DFT results

## orthorhombic FeAl (Imma, No. 74), +3% biaxial strain in the (001) plane
PET-OMat-S (machine-learned potential) results
mean atomic volume: 13.0 Å^3/atom
expt.: unstrained FeAl (Pm-3m): volume 12.32 Å³/atom (diffraction)